Simulation summary

| formula | space group | case | theory | remark | result | expt. |
|---|---|---|---|---|---|---|
| Al₂In₂PSb₃ | P4̄m2 | - | PBEsol+D3(BJ) | - | computed band gap 0.36 eV | - |
| SnSi₃O₈ | Immm | - | DFT-PBEsol | - | hole mass (harmonic mean over directions) 1.323 m_e; shear modulus (Hill average) 148.8 GPa; Young's modulus (Hill average) 373.6 GPa; Poisson's ratio (Hill average) 0.256; longitudinal speed of sound in a polycrystal 9.400 km/s | - |
| Ti6Mo2CuNi3 | I4mm | - | PET-OMat-S (machine-learned potential) | - | formation energy -0.26 eV/atom | - |
| MgHg3S4 | P3m1 | - | PET-OMat-S (machine-learned potential) | - | elastic constant C44 15.62 GPa; Poisson's ratio (Hill average) 0.349; longitudinal speed of sound in a polycrystal 3.482 km/s; transverse speed of sound in a polycrystal 1.677 km/s; elastic Debye temperature 189.5 K | - |
| potassium monoxide | Pnma | - | PET-MAD-S 1.6 (machine-learned potential) | - | bulk modulus 28 GPa | - |
| Al₂PSb | Pmn2₁ | - | DFT-r2SCAN | without LO-TO splitting | highest zone-center phonon 411 cm-1 | - |
| D022 tantalum trialuminide | - | - | DFT-r2SCAN | - | lattice constant a 3.836 Å; lattice constant c 8.504 Å; density 6.951 g/cm³; mean distance to the nearest neighbour 2.712 Å; shortest distance from Ta to its first shell of neighbours 2.712 Å; longest distance from Ta to its first shell of neighbours 2.863 Å | a = 3.84, c = 8.56 Å (DO22), density = 7.02 g/cm³ (given as specific gravity) |
| CuKF₂ | I4̄2d | - | DFT-PBEsol | without LO-TO splitting | highest zone-center phonon 352 cm-1 | - |
| L12 FeNi₃ | Pm3̄m | - | PBEsol+SOC | - | density of states within about 0.2 eV of the Fermi level 0.791 states/eV per atom; largest spin moment on one atom 2.855 μB; largest orbital moment on one atom, in size 0.056 μB | ordered moment = 2.97 μB (Cu3Au type, for Fe, ordered, neutron diffraction) |
| GaAgMg₂Se₄ | I4̄2m | [100]–[001] shear strain: +1.12% | DFT-PBEsol | - | computed smallest direct gap 1.322 eV | - |
| BiIr₄Hf₄Sb₃ | P4̄3m | - | DFT-r2SCAN | - | formation energy -0.95 eV/atom | - |
| NiIrMo₂ | Pmmm | - | DFT-PBEsol | - | bulk modulus 300 GPa | - |
| Pb3GeS3Se | R3m | on the lattice of Pb3SnS3Se | HISS | - | computed smallest direct gap 1.207 eV | - |
| rhombohedral graphite (carbon) | R3̄m | under uniaxial strain of +2% in the [112̄0] direction, other dimensions fixed | DFT (LDA) | without LO-TO splitting | highest zone-center phonon 1547 cm-1 | unstrained C (diamond, Fd-3m): highest zone-centre phonon = 1332 cm⁻¹ (single crystal, Raman) |
| AlGaTe₂ | P6̄m2 | - | DFT (LDA) | doubtful: the gap is so narrow that the bands may be inverted | hole mass (harmonic mean over directions) 0.208 m_e | - |
| B3 beryllium telluride | - | - | DFT-HSE06 | - | computed band gap 2.70 eV | band gap = 2.8 eV (indirect) |
| BaCa3S4 | Cmmm | - | PET-OMAD-S+D3(BJ) (machine-learned potential) | - | volume 23.8 Å³/atom | - |
| HfBaLi₂O₄ | I4̄2m | - | DFT-PBEsol | - | bulk modulus 74 GPa | - |
| Zn₃Sr₂O₅ | Immm | - | DFT-HSE06 | - | formation energy -1.94 eV/atom | - |
| Ti₂MgC | R3m | - | optB86b-vdW | doubtful: it includes the strain energy of another functional's geometry | formation energy -0.51 eV/atom | - |
| InPd₄Sr | F4̄3m | - | DFT-r2SCAN | - | density 9.234 g/cm³; mean distance to the nearest neighbour 2.858 Å; lattice constant a 7.673 Å; mean distance from the Pd site to its 6 nearest neighbours 2.713 Å | - |
| AlB2-type chromium diboride | P6/mmm | - | HISS | - | density of states within about 0.2 eV of the Fermi level 0.161 states/eV per atom; spin polarisation near the Fermi level 3.22 %; largest spin moment on one atom 2.561 μB | ordered moment = 0.5 μB (for Cr, in a cycloidal order, by neutron scattering, on a very thin sample) |
| TaTiCrRu | P4mm | - | DFT-r2SCAN | - | lowest optical phonon at the zone centre (negative if imaginary) 142.5 cm⁻¹ | - |
| CuPtMoTi | Pmmm | - | r²SCAN+rVV10 | - | density of states within about 0.2 eV of the Fermi level 0.683 states/eV per atom; mean Fermi velocity 4.140 10⁵ m/s | - |